vdW-DF3-opt2 gives zircon-type dysprosium vanadate a C33 of 316 GPa, a C44 of 46.6 GPa and a C66 of 17.1 GPa. Experimentally, it has a C66 of 15 GPa (tetragonal I4_1/amd, 298 K, Brillouin scattering). B3LYP gives skutterudite LaRu4P12 a ΔH_f of -0.71 eV/atom. BEEF-vdW gives orthorhombic PdSe2 in Pbca a volume of 24.4 A^3/atom. Experiment gives it a volume of 21.20 Å³/atom (diffraction). r2SCAN+D3 gives monoclinic manganese tungstate (MnWO4) in P2/c, monoclinic (remark: D3 may have made this false) a polycrystalline shear modulus G of 59.3 GPa, a polycrystalline Young's modulus E of 156 GPa, an isotropic transverse contraction ratio of 0.319, a C11 of 209 GPa, a C12 of 99.6 GPa and a C13 of 112 GPa. vdW-DF2 gives LaVI5O16 in P21/c a calculated minimum direct band gap of 1.12 eV. MS2 predicts that Ba2YCu3O7 in Pmmm (remark: the same as without the splitting, since it is a metal in MS2) has a highest Γ-point phonon frequency including LO-TO splitting of 586 cm-1. r2SCAN+D4 predicts that delta-dinickel silicide has a bulk modulus B_0 of 223 GPa. In experiments on it, the bulk modulus is 147 GPa (Pbnm, third-order Birch-Murnaghan fit to 75 GPa, X-ray diffraction). HSEsol gives hexagonal Y5Pb3 in P63/mcm, hexagonal a volume of 28.4 A^3/atom. r²SCAN gives rhombohedral Sr3Cr2O8 in R-3m, rhombohedral a ΔH_f of -2.71 eV/atom. r2SCAN+D4 gives orthorhombic caesium sulfate (Cs2SO4) in Pnma, orthorhombic a highest Γ-point phonon frequency including LO-TO splitting of 1154 cm-1. rVV10 predicts that monoclinic Tl2SnS3 in C2/m, monoclinic has a calculated minimum direct band gap of 0.65 eV. In the lab, Tl2SnS3 (C2/m) shows a band gap of 1.44 eV (monoclinic). r²SCAN predicts that spinel cadmium chromite has a volume of 11.4 A^3/atom. Measurements on it find a volume of 11.34 Å³/atom (diffraction). an optimally tuned hybrid with spin-orbit coupling gives monoclinic Rb5Li6B11O22 in C2, monoclinic (using the r²SCAN-relaxed structure) a calculated minimum direct band gap of 8.48 eV. rev-vdW-DF2 gives chalcopyrite copper gallium diselenide a longitudinal sound speed of 4.30 km/s, a shear sound velocity of 2.26 km/s and a Debye temp. of 265 K. Measurements on it find a Debye temperature of 275 K (chalcopyrite). BLYP, under hydrostatic pressure gives TbPO4 in I41/amd a bulk modulus B_0 of 122 GPa. HSE06+D3 gives α-lithium orthoborate a calculated E_g of 7.61 eV. rVV10 predicts that lorandite (TlAsS2) has a volume of 26.8 A^3/atom. In experiments on TlAsS2 (P21/c), the volume is 25.86 Å³/atom (diffraction). revPBE+D3 gives Bi4O3(BO3)2 in P21/c a static relative permittivity of 34.5. vdW-DF3-opt2 predicts that Sr2Bi2O5 in Pnma has a volume of 18.8 A^3/atom. rev-vdW-DF2 gives cubic cadmium fluoride a calculated minimum direct band gap of 3.43 eV. When it is measured, the smallest direct gap is 8.7 eV. vdW-DF2 predicts that tetradymite-type Sb2Te2Se has a ΔH_f of -0.16 eV/atom. GGA-PBE gives orthorhombic hexacarbonylchromium (CrC6O6) in Pnma, orthorhombic a cell length a of 12.670 Å, a b lattice parameter of 11.768 Å and a lattice parameter c of 6.829 Å. As measured, CrC6O6 (Pnma) has a = 11.769, b = 11.092, c = 6.332 Å (diffraction, on the paper's own axes). revPBE gives tetragonal LaAu2Ge2 in I4/mmm, tetragonal a longitudinal sound speed of 3.45 km/s, a shear sound velocity of 1.71 km/s and a Debye temp. of 203 K. r2SCAN+rVV10 gives hexagonal GdAgGe in P-62m, hexagonal a spin magnetic moment of Gd of 7.09 μB.